Calculated properties

* orthorhombic Mg$_2$Cu (space group Fddd, No. 70): revTPSS unit-cell parameter a 5.232 Å, lattice constant b 8.921 Å, c lattice constant 18.189 Å [experimental value: a = 5.284, b = 9.07, c = 18.25 Å (diffraction, on the paper's own axes)]
* zinc-blende CuBr: PBE unit-cell parameter a 5.722 Å [experimental value: a = 5.69 Å (γ, 298 K)]
* monoclinic K$_3$Mo$_{10}$O$_{30}$ (space group C2/m, No. 12): revPBE+D3 unit-cell parameter a 18.584 Å, lattice constant b 7.556 Å, c lattice constant 10.097 Å, β 118.88 degrees
* monoclinic TaCl$_5$ (space group C2/m, No. 12): r²SCAN unit-cell parameter a 18.896 Å, lattice constant b 18.106 Å, c lattice constant 6.022 Å, β 90.57 degrees
* rhombohedral SbAs (space group R3m, No. 160): AM05 unit-cell parameter a 4.052 Å, c lattice constant 10.592 Å [experimental value: a = 4.066, c = 10.889 Å (single crystal, 295 K, single-crystal X-ray diffraction)]
* cubic KB$_6$ (space group Pm$\bar{3}$m, No. 221): PBEsol unit-cell parameter a 4.200 Å [experimental value: a = 4.232 Å (CaB6 type, 300 K, X-ray diffraction)]
* thulium nickel borocarbide (TmNi2B2C) (space group No. 139): r2SCAN+D4 unit-cell parameter a 3.453 Å, c lattice constant 10.466 Å [experimental value: a = 3.487, c = 10.586 Å (295 K, neutron diffraction)]
* alpha-Ti (space group P63/mmc): r²SCAN unit-cell parameter a 2.936 Å, c lattice constant 4.638 Å [experimental value: a = 2.95, c = 4.684 Å (α, hP2, 298 K)]
* dolomite CaMg(CO$_3$)$_2$: BLYP unit-cell parameter a 4.883 Å, c lattice constant 16.381 Å [experimental value: a = 4.808, c = 16.01 Å (dolomite, hexagonal axes)]
* Cu2CeSi2 (space group I4/mmm, No. 139): PBE0 unit-cell parameter a 4.101 Å, c lattice constant 9.937 Å [experimental value: a = 4.1, c = 9.924 Å (ThCr2Si2 type, powder, 300 K, X-ray diffraction)]
* Na3WO4Cl (space group P4/nmm): PBEsol unit-cell parameter a 7.505 Å, c lattice constant 5.326 Å [experimental value: a = 7.518, c = 5.36 Å (293 K, diffraction)]
* rhombohedral Tl$_2$O (space group R$\bar{3}$m, No. 166): BEEF-vdW unit-cell parameter a 3.680 Å, c lattice constant 40.557 Å [experimental value: a = 3.516, c = 37.67 Å (trigonal)]
* monoclinic Tl$_2$Te$_3$ (space group Cc, No. 9): optB86b-vdW unit-cell parameter a 11.952 Å, lattice constant b 6.710 Å, c lattice constant 10.284 Å, β 122.68 degrees
* AgNbO3 (space group Pbcm): HSE06 unit-cell parameter a 5.582 Å, lattice constant b 5.649 Å, c lattice constant 15.560 Å [experimental value: a = 5.547, b = 5.604, c = 15.642 Å (polycrystal, 295 K, on the paper's own axes)]
* monoclinic Zn$_2$P$_2$S$_6$ (space group C2/m, No. 12): vdW-DF-cx unit-cell parameter a 5.931 Å, lattice constant b 10.274 Å, c lattice constant 6.705 Å, β 106.99 degrees [experimental value: a = 5.98, b = 10.347, c = 6.806 Å (295 K, powder XRD, on the paper's own axes)]
* monoclinic Tl$_2$CeP$_2$S$_7$ (space group P2$_1$/c, No. 14): vdW-DF2 unit-cell parameter a 9.749 Å, lattice constant b 6.987 Å, c lattice constant 21.521 Å, β 109.00 degrees
* tetragonal UB$_4$ (space group P4/mbm, No. 127): PBE+D3 unit-cell parameter a 6.965 Å, c lattice constant 3.916 Å [experimental value: a = 7.075, c = 3.979 Å (UB4 type, X-ray diffraction)]
* wurtzite GaN: BEEF-vdW unit-cell parameter a 3.230 Å, c lattice constant 5.266 Å [experimental value: a = 3.189, c = 5.185 Å (hexagonal)]
* cubic BAs: rVV10 unit-cell parameter a 4.837 Å [experimental value: a = 4.777 Å (cubic, 298 K)]
* K2CuIn3Se6 (space group C2/c): r²SCAN unit-cell parameter a 11.545 Å, lattice constant b 11.557 Å, c lattice constant 21.388 Å, β 97.85 degrees
* Cs (space group Fm-3m): LAK unit-cell parameter a 7.792 Å
* monoclinic MgGa$_2$S$_4$ (space group C2/c, No. 15): PBE0 unit-cell parameter a 12.923 Å, lattice constant b 22.659 Å, c lattice constant 6.413 Å, β 108.37 degrees
* ottemannite Sn$_2$S$_3$ (space group Pnma, No. 62): r²SCAN unit-cell parameter a 9.182 Å, c lattice constant 14.390 Å [experimental value: a = 8.864, b = 3.747, c = 14.02 Å (diffraction, on the paper's own axes)]
* triclinic Tl$_4$Nb$_2$S$_{11}$ (space group P$\bar{1}$, No. 2): optB86b-vdW unit-cell parameter a 7.763 Å, lattice constant b 8.840 Å, c lattice constant 13.243 Å, unit-cell parameter α 72.80 degrees, β 88.72 degrees, unit cell angle ∠(a, b) 85.95 degrees
* monoclinic W$_{10}$O$_{29}$ (space group P2/m, No. 10): r²SCAN unit-cell parameter a 12.075 Å, lattice constant b 3.776 Å, c lattice constant 23.702 Å, β 94.38 degrees [experimental value: a = 12.08, b = 3.782, c = 23.62 Å (polycrystal, powder X-ray diffraction, on the paper's own axes)]
* FeB-type YNi: PBE unit-cell parameter a 7.138 Å, lattice constant b 4.145 Å, c lattice constant 5.487 Å [experimental value: a = 7.156, b = 4.124, c = 5.515 Å (diffraction, on the paper's own axes)]
* zinc-blende ZnS (space group F$\bar{4}$3m, No. 216): vdW-DF-cx unit-cell parameter a 5.373 Å [experimental value: a = 5.4 Å (sphalerite 3C, cubic cell)]
* orthorhombic Eu$_3$In$_2$P$_4$ (space group Pnnm, No. 58): r2SCAN+D3 unit-cell parameter a 6.547 Å, lattice constant b 15.924 Å, c lattice constant 4.265 Å [experimental value: a = 6.699, b = 16.097, c = 4.271 Å (90 K, diffraction, on the paper's own axes)]
* delta-AuSn (space group P6$_3$/mmc, No. 194): SCAN unit-cell parameter a 4.308 Å, c lattice constant 5.543 Å [experimental value: a = 4.32, c = 5.53 Å (NiAs type)]
* monoclinic CoP$_2$ (space group P2$_1$/c, No. 14): BLYP unit-cell parameter a 5.661 Å, lattice constant b 5.650 Å, c lattice constant 5.718 Å, β 113.58 degrees [experimental value: a = 5.55, b = 5.54, c = 5.61 Å (powder, on the paper's own axes)]
* fluorite-type CoSi$_2$: revTPSS unit-cell parameter a 5.304 Å [experimental value: a = 5.364 Å (cubic)]
* D022 VAl$_3$: r2SCAN+rVV10 unit-cell parameter a 3.739 Å, c lattice constant 8.229 Å [experimental value: a = 3.78, c = 8.321 Å (diffraction)]